Computed values

crystal & space group & system & theory & remark & formation energy [eV/atom] & experiment \\
\hline
As3 Sc2 Y1 & I4/mmm & - & WC & doubtful: it includes the strain energy of another functional's geometry & -1.5 & - \\
B5 N2 P1 Sb2 & Imm2 & - & DFT (PBEsol) & - & 0.4 & - \\
Nb1 Ru5 Si4 & P4/mmm & - & PET-OMat-S (machine-learned potential) & - & -0.6 & - \\
Ba1 Nb1 Sb2 & R-3m & - & LAK & doubtful: it includes the strain energy of another functional's geometry & -0.4 & - \\
Ga1 Mn2 Nb1 & Fm-3m & moments aligned ferromagnetically & AM05 & doubtful: it includes the strain energy of another functional's geometry & -0.2 & - \\
Cu1 Ni3 Pt4 & I4/mmm & - & AM05 & doubtful: it includes the strain energy of another functional's geometry & -0.1 & - \\
C12H12Br2Cl2CuN2 & P-1 & - & r²SCAN+D4 & doubtful: it includes the strain energy of another functional's geometry & -0.2 & - \\
Al3 Cd2 Mg1 Sc6 & C2/m & - & r²SCAN+SOC & - & -0.4 & - \\
C$_{4}$H$_{9}$NO$_{3}$ & P2$_{1}$2$_{1}$2$_{1}$ & - & r²SCAN+D3(BJ) & - & -0.6 & formation enthalpy = -776.3 kJ/mol \\
Cd2 S7 Zn5 & R3m & - & DFT (r2SCAN) & - & -0.9 & - \\
NbS$_{2}$ (niobium disulfide) & R3m & - & rMS-RPBEl & doubtful: it includes the strain energy of another functional's geometry & -0.9 & NbS2 (phase not stated): formation enthalpy = -356 kJ/mol, or -1.23 eV/atom (298.15 K) \\
N4 Ti4 V1 & I4/m & - & rVV10 & doubtful: it includes the strain energy of another functional's geometry & -1.6 & - \\
Au1 Cu1 F6 K2 & I4/mmm & - & PET-MAD-S 1.6 (machine-learned potential) & - & -2.1 & - \\
Be4RuGe & F-43m & - & MACE-MPA-0 (machine-learned potential) & - & -0.2 & - \\
Re3Pt5 & Cmmm & - & SevenNet-0 (machine-learned potential) & - & -0.1 & - \\
Au2 Ba1 Hf1 Se4 & I222 & - & DFT (LDA) & doubtful: it includes the strain energy of another functional's geometry & -0.9 & - \\